Calculated properties

compound	symmetry	system	measured	theory	average volume per atom [Å3/atom]
orthorhombic In4N3As	Pmm2, No. 25	-	-	SevenNet-0 (machine-learned potential)	18.8
hexagonal B2NSb	P-6m2, No. 187	-	-	r2SCAN+rVV10	15.6
Ti2SiGe	C2/m	+1% biaxial strain in the (001) plane	-	GGA-PBE	15.8
trigonal CV2	P-3m1, No. 164	-	CV2 (Pbcn): volume = 10.99 Å³/atom (diffraction)	r2SCAN meta-GGA	10.8
cubic MoF6	-	-	MoF6 (Pnma): volume = 14.84 Å³/atom (diffraction)	rev-vdW-DF2	18.5
chalcopyrite GaAgSe2	-	-	volume = 24.42 Å³/atom (diffraction)	r2SCAN meta-GGA	24.9
rhombohedral Cu3TeS3Cl	R3m, No. 160	under biaxial strain of +1.6% in the (0001) plane	unstrained Cu3TeS3Cl (R3m): volume = 20.25 Å³/atom (diffraction)	r2SCAN meta-GGA	20.5
Ag2CdFeF7	Imma	-	-	PBE+U	15.5
1T-HfSe2	P-3m1	-1.6% biaxial strain in the (0001) plane	-	optB88-vdW	24.8
rhombohedral ScKO2	R-3m, No. 166	uniaxial [1-100] strain of +1.5%	-	DFT-LDA	13.1
HfSiC2	P63mc	-3% uniaxial strain along [11-20]	-	GGA-PBEsol	12.8
NbVW2	C2/m	-	-	GGA-PBE	15.9